DFT results

We ran DFT-r2SCAN on Th4Si3GeSe4 (C2/m) and found that its energy of formation is -1.38 eV/atom.

When aluminum(III) oxide (Al2O3) (R3m) (+1.2% (10-10) biaxial strain) is calculated with rigid-ion Morse (force field), the volume is 8.9 Å³/atom. In the lab, unstrained Al2O3 (R-3c) shows a volume of 8.50 Å³/atom (diffraction).